compound; space group; case; expt.; functional; remark; result
IrPd2Te6; P-31m, No. 162; -; -; HSE06; -; calculated electronic band gap 0.00 eV
BaIr2As2; I4/mmm, No. 139; -; -; optB88-vdW; doubtful: it includes the strain energy of another functional's geometry; ΔEf -0.58 eV/atom
Sc3Zn8Al; R3m, No. 160; -; -; r²SCAN; -; average DOS within approximately ±0.4 eV of the Fermi level 0.598 states/eV per atom
Ga2Te2S3; C2/m, No. 12; -; -; r2SCAN+rVV10; doubtful: it includes the strain energy of another functional's geometry; ΔEf -0.41 eV/atom
cubic strontium titanate; -; point defect Li_i×, supercell size: 40 atoms; undoped SrTiO3 (Pm-3m): band gap = 3.2 eV (bulk); PBEsol; doubtful: the cell's symmetry or starting geometry may have kept it from a lower structure; "calculated largest energy gap near the Fermi level 1.994 eV; calculated energy of the lowest unoccupied state relative to the highest occupied state 0.000 eV"
In3Te4; R-3m, No. 166; point defect Cl_Te (3-fold site), sublattice concentration 1/16; -; HSE06+D3(BJ); doubtful; average DOS within approximately ±0.4 eV of the Fermi level 0.202 states/eV per atom
Ag2Te2O7; Imma; -; a = 7.266, b = 10.143, c = 7.602 Å (on the paper's own axes); r²SCAN; -; "lattice parameter a 7.291 Å; cell parameter along the b axis 10.22 Å; unit cell dimension c 7.568 Å; density ρ 6.866 g/cm^3; average nearest-neighbor distance 1.992 Å; average distance between Ag and its 2 nearest neighbours 2.401 Å"
ThIrSi3; I4mm, No. 107; (1 0 0) face, 6.4 Å thick film; -; TASK; -; E_vac − EF 3.83 eV
Sr2MgSb2; Cmc2_1, No. 36; -; -; SCAN+rVV10; -; reciprocal of the direction-averaged inverse hole effective mass 0.573 m0
β-tungsten; -; -; -; r2SCAN+D3(BJ); doubtful; average DOS within approximately ±0.2 eV of the Fermi level 0.282 states/eV per atom
PbCdSn2TeSe3; Pmmm, No. 47; -; -; PET-OMat-S (machine-learned potential); -; ΔEf -0.43 eV/atom
ordered ZrS0.5Se0.5Te; Pm, No. 6; 2D form, 1-layer-thick film; -; LDA; doubtful: it includes the strain energy of another functional's geometry; ΔEf -1.17 eV/atom
V3RuNi3Si5; R3m, No. 160; point defect Nb_V (site 2 of 3), sublattice concentration 1/9; -; PBEsol; -; energy of substitution -0.09 eV
SnGe2Si5; P-42m; -; -; PBEsol; -; volume per atom 22.3 Å^3/atom
MgSc2ZrO; P2/m, No. 10; point defect F_O, sublattice concentration 1/6; -; PBEsol; -; average DOS within approximately ±0.4 eV of the Fermi level 0.666 states/eV per atom
AlB2-type VB2; P6/mmm; (10-11) surface, 15.6 Å film; VB2 (P6/mmm): work function = 3.88 eV (probably effective work function, type uncertain, thermionic emission); LDA; -; E_vac − EF 5.03 eV
zinc silicon nitride (ZnSiN2); I-42d, No. 122; point defect Li_Zn, sublattice concentration 1/8; -; r²SCAN; -; energy of substitution 1.07 eV
Rb2NaRhBr6; -; (10-10)-oriented slab, slab thickness of about 13 Å, indexed in the ordered cell, Rb atoms nearest the surface replaced with Tl; -; PBEsol; -; "average nearest-neighbor distance 2.683 Å; thickness excluding van der Waals radii 10.43 Å; shortest interatomic distance between a substituted site and the remainder of the film 3.164 Å"
MgTl2SnS4; I-42m; Ti substituting for Sn, 1 in 4; -; r²SCAN; -; "lattice parameter a 7.907 Å; unit cell dimension c 6.523 Å; ⟨d⟩ from the doped site to its 4 NNs 2.280 Å; change in average atomic volume -0.741 %"
KTaN2; I-42d, No. 122; -; -; PBEsol; -; ΔEf -0.96 eV/atom
Cs3GaP2; P2_1/c, No. 14; point defect Hg_Ga (site 1 of 2), sublattice concentration 1/8; -; r²SCAN; -; "lattice parameter a 11.31 Å; cell parameter along the b axis 8.695 Å; unit cell dimension c 19.18 Å; ⟨d⟩ from the doped site to its 3 NNs 2.512 Å; change in average atomic volume 0.677 %"
Na2Li2PbSb2; -; (10-11)-oriented slab, slab thickness of about 8 Å, indexed in the ordered cell, Li atoms nearest the surface replaced with In; -; HSE06; -; calculated minimum direct band gap 1.120 eV
TaVWSi6; Fmm2, No. 42; (0 1 0) face, 15.8 Å thick film; -; PBEsol; -; E_vac − EF 4.30 eV
Ba2Zn4In3Sn; P-4m2, No. 115; point defect Li_Zn (site 2 of 3), sublattice concentration 1/16; -; PBEsol; -; average DOS within approximately ±0.4 eV of the Fermi level 0.430 states/eV per atom
2H-molybdenum diselenide; -; point defect Ga_Mo, sublattice concentration 1/8; -; vdW-DF-cx; doubtful: the moment doesn't fit the electron count, so bands are partly filled on this k-mesh; "total spin magnetic moment of the cell 0.510 Bohr magnetons; maximum local spin moment 0.089 Bohr magnetons"
Hf3CSb; Cmcm, No. 63; (1 0 0) face, 5.2 Å thick film; -; MS0; doubtful: it includes the strain energy of another functional's geometry; surface energy per unit area 2.20 J m⁻²
ScHfIrPd; F-43m, No. 216; (1 1 0) face, 9.2 Å thick film; -; HISS+SOC; doubtful: it includes the strain energy of another functional's geometry; surface energy per unit area 1.58 J m⁻²
ordered Cs0.5Rb0.5SbS2; C2, No. 5; (1 0 0) face, 11.8 Å thick film; -; optPBE-vdW; doubtful: it includes the strain energy of another functional's geometry; surface energy per unit area 0.31 J m⁻²
CaLa2ZrO6; R-3, No. 148; -; -; HSE06; -; "lattice parameter a 5.977 Å; unit cell dimension c 14.45 Å; density ρ 5.628 g/cm^3; average nearest-neighbor distance 2.168 Å; shortest interatomic contact 2.095 Å"
Ca2VO3; Immm, No. 71; -; -; SOGGA; -; maximum local spin moment 2.350 Bohr magnetons
BaMgZn2; R-3m, No. 166; point defect Ag_Mg, x_Ag = 25%; -; PBEsol; -; average DOS within approximately ±0.4 eV of the Fermi level 0.689 states/eV per atom
Pt6Zn2PbSb3; Pm; -; -; r²SCAN; -; "density ρ 13.27 g/cm^3; average nearest-neighbor distance 2.658 Å; lattice parameter a 6.941 Å; cell parameter along the b axis 5.516 Å; unit cell dimension c 6.967 Å; β (conventional cell) 118.5 degrees"